DFT results

DFT (r2SCAN) predicts that the W-Co-Ir-Ga compound WCo$_2$Ir$_4$Ga [P4/mmm, No. 123] (ISPIN = 1) has a V/N of 13 A^3/atom. DFT (r2SCAN) predicts that aluminum phosphate [P2$_1$, No. 4] has a V/N of 15 A^3/atom. Experimentally, AlPO4 (P3221) has a volume of 12.88 Å³/atom (298 K, diffraction). DFT (r2SCAN) predicts that Th$_3$UO$_8$ (thorium uranium oxide) [Cmmm, No. 65] has a V/N of 14 A^3/atom. r2SCAN+rVV10 gives lead bromide [P4$_2$/mnm, No. 136] a V/N of 38 A^3/atom. Measurements on PbBr2 (Pnma) find a volume of 30.34 Å³/atom (diffraction). DFT (r2SCAN) predicts that LaMoN$_3$ (lanthanum molybdenum nitride) [C2/c, No. 15] has a V/N of 16 A^3/atom. rev-vdW-DF2 gives TiCl3 [R-3c] a V/N of 22 A^3/atom. In experiments on TiCl3 (R-3), the volume is 24.04 Å³/atom (diffraction). DFT (r2SCAN) gives Fe2Ge3As3 [C2] a V/N of 21 A^3/atom. DFT (r2SCAN) gives trigonal YbMnZnSb2 [P3m1] a V/N of 25 A^3/atom. DFT (r2SCAN) gives MgMn$_4$BeAs$_4$ (magnesium manganese beryllium arsenide) [P222, No. 16] a V/N of 20 A^3/atom. DFT (r2SCAN) predicts that monocalcium aluminate [C2/c, No. 15] has a V/N of 11 A^3/atom. In experiments on CaAl2O4 (P21/c), the volume is 12.73 Å³/atom (diffraction). DFT-PBE predicts that aluminum vanadate [F-43m, No. 216] has a V/N of 21 A^3/atom. DFT-PBE predicts that NpB3 [R-3m] has a V/N of 12 A^3/atom. DFT (r2SCAN) gives Na$_3$Mg$_2$Cd$_4$P$_5$ (sodium magnesium cadmium phosphide) [R-3m, No. 166] a V/N of 22 A^3/atom. DFT (r2SCAN) predicts that MnF2 [P-31m] has a V/N of 13 A^3/atom. When MnF2 (P42/mnm) is measured, the volume is 13.10 Å³/atom (diffraction). DFT (r2SCAN) predicts that sodium antimony disulfide [C2, No. 5] has a V/N of 24 A^3/atom. Measurements on NaSbS2 (P-1) find a volume of 23.95 Å³/atom (diffraction). DFT (r2SCAN) gives SnS [P63mc] a V/N of 34 A^3/atom. Experimentally, SnS (Pnma) has a volume of 24.31 Å³/atom (diffraction). DFT (r2SCAN) gives Pd$_5$O$_2$F$_6$ [P-42m, No. 111] a V/N of 14 A^3/atom. DFT-PBE gives ThSi2-type uranium disilicide a V/N of 18 A^3/atom. Experiment gives it a volume of 18.14 Å³/atom (diffraction). r2SCAN+rVV10 predicts that BaNi$_2$P$_2$ (barium nickel phosphide) [I4/mmm, No. 139] has a V/N of 18 A^3/atom. DFT (r2SCAN) predicts that trisodium phosphate [P-43m, No. 215] has a V/N of 13 A^3/atom. r2SCAN+U predicts that Co$_3$MnF$_{12}$ (cobalt manganese fluoride) [P-1, No. 2] has a V/N of 12 A^3/atom. DFT-PBE gives TlAlI4 [P21] a V/N of 53 A^3/atom. DFT-PBE predicts that W$_2$ReB$_6$ (tungsten rhenium boride) [Cmcm, No. 63] (ISPIN = 1) has a V/N of 9 A^3/atom. DFT (r2SCAN) predicts that Ta$_2$VW$_6$As (tantalum vanadium tungsten arsenide) [P4/nmm, No. 129] (ISPIN = 1) has a V/N of 16 A^3/atom. DFT (r2SCAN) predicts that Ag$_5$Pb$_2$O$_6$ (silver lead oxide) [C2/m, No. 12] has a V/N of 16 A^3/atom. When Ag5Pb2O6 (P-31m) is measured, the volume is 15.13 Å³/atom (diffraction). r2SCAN+rVV10 predicts that NiAs-type NiBi [P63/mmc] has a V/N of 19 A^3/atom. DFT (r2SCAN) predicts that the Zr-Pd-Be compound ZrPd$_2$Be [Fm-3m, No. 225] has a V/N of 15 A^3/atom. DFT-PBE gives CaMnCoGe$_2$ (calcium manganese cobalt germanide) [P4/mmm, No. 123] a V/N of 17 A^3/atom. DFT (r2SCAN) gives KVH$_3$ (potassium vanadium hydride) [P6$_3$/mmc, No. 194] a V/N of 15 A^3/atom. r2SCAN+U gives CdCoTc$_2$O$_6$ (cadmium cobalt technetium oxide) [R3, No. 146] a V/N of 12 A^3/atom. DFT (r2SCAN) gives Ti$_2$Hg$_4$O (titanium mercury oxide) [P-3m1, No. 164] a V/N of 18 A^3/atom. DFT (r2SCAN) gives tetragonal SmAu4Tl2 [I4/mmm] a V/N of 22 A^3/atom.